Al$_{2}$InP$_{2}$As (I$\bar{4}$m2, no. 119) (fixed InAl$_{2}$P$_{2}$Sb cell) was studied in HSE06, where its calculated band gap equals 2.00 eV.
Nb3Ru (Immm) was studied in SCAN+rVV10, where its calculated band gap equals 0.00 eV.
Within HSE06, 2H-GaP is found to have a calculated band gap of 2.18 eV. As measured, GaP (wurtzite, P63mc) has a band gap of 2.13 eV (nanostructure, 4 K).
Within LDA, SrNiGe3 (I4mm) is found to have a calculated band gap of 0.00 eV.
Within PBEsol, In$_{2}$Cu$_{3}$ScO$_{6}$ (P$\bar{3}$m1, no. 164) is found to have a calculated band gap of 0.52 eV.
TlZnAsSe (R3m, no. 160) was studied in optB88-vdW, where its calculated band gap equals 0.00 eV.
Within BLYP+D3, BiBa$_{2}$SbO$_{6}$ (C2/m, no. 12) (under uniaxial strain of +2% in the [100] direction) is found to have a calculated band gap of 1.26 eV.
Within PBEsol, SiC (Imm2, no. 44) (at p = 5 GPa) is found to have a calculated band gap of 0.23 eV. In experiments on SiC (4H, P63mc) at ambient pressure, the band gap is 3.2 eV (indirect).
Within SCAN, Zn$_{4}$HgTe$_{5}$ (I$\bar{4}$m2, no. 119) is found to have a calculated band gap of 0.81 eV.
ZnMgLi$_{2}$As$_{2}$ (P$\bar{4}$m2, no. 115) (1/1 SL) was studied in DD-RSH-CAM, where its calculated band gap equals 1.84 eV.
Within RS-DDH+SOC, TlK$_{2}$RbBr$_{4}$ (P2/m, no. 10) (biaxially strained by +1.2% in the (001) plane) is found to have a calculated band gap of 5.72 eV.
VLuN$_{2}$ (P6$_{3}$/mmc, no. 194) was studied in HISS, where its calculated band gap equals 0.00 eV.
Within r2SCAN+rVV10, Zr$_{3}$S$_{2}$Se$_{4}$ (R3, no. 146) is found to have a calculated band gap of 0.80 eV.
Within HSE06, Nb$_{2}$W$_{2}$GeSi$_{7}$ (P4mm, no. 99) is found to have a calculated band gap of 0.00 eV.
GeO$_{2}$ (Pbca, no. 61) (fixed TiO$_{2}$ cell) was studied in r2SCAN+SOC, where its calculated band gap equals 1.66 eV. Experimentally, unstrained GeO2 (rutile, P42/mnm) has a band gap of 4.6 eV (single crystal, spectroscopic ellipsometry).
MoTiGeC$_{3}$ (P3m1, no. 156) (biaxially strained by -0.8% in the (0001) plane) was studied in OFR2, where its calculated band gap equals 0.00 eV.
Within r2SCAN+SOC, LiIO3 (P63) (+0.8% biaxial strain in the (0001) plane) is found to have a calculated band gap of 4.23 eV. As measured, unstrained LiIO3 (P63) has a band gap of 4.0 eV (298 K).
Within HSE06, BaClBr (R$\bar{3}$m, no. 166) is found to have a calculated band gap of 6.15 eV.
Within HSE06, GaIn$_{3}$P$_{4}$ (P$\bar{4}$3m, no. 215) is found to have a calculated band gap of 1.58 eV. Experimentally, In0.75Ga0.25P (P63mc) has a band gap of 1.6 eV (nanostructure, 10 K, photoluminescence assigned to band-to-band emission).
Within HSE06, ZnCd$_{5}$SSe$_{5}$ (R3, no. 146) (biaxially strained by -1% in the (0001) plane) is found to have a calculated band gap of 1.75 eV.
HgTl2PbCl4 (C2/m) (-3% biaxial strain in the (100) plane, other dimensions held) was studied in HSE06, where its calculated band gap equals 2.08 eV.
Nb$_{5}$W$_{2}$ (R$\bar{3}$m, no. 166) (fixed Ta$_{2}$Nb$_{5}$ cell) was studied in HSE06, where its calculated band gap equals 0.00 eV.
HgBaSe$_{2}$ (Amm2, no. 38) (+2% [100] uniaxial strain, lateral dimensions fixed) was studied in HSE06, where its calculated band gap equals 1.88 eV. When unstrained HgBaSe2 (Pmc21) is measured, the band gap is 1.56 eV (optical diffuse reflectance spectroscopy).
TlPtNb (F$\bar{4}$3m, no. 216) was studied in QSGW, where its calculated band gap equals 1.02 eV.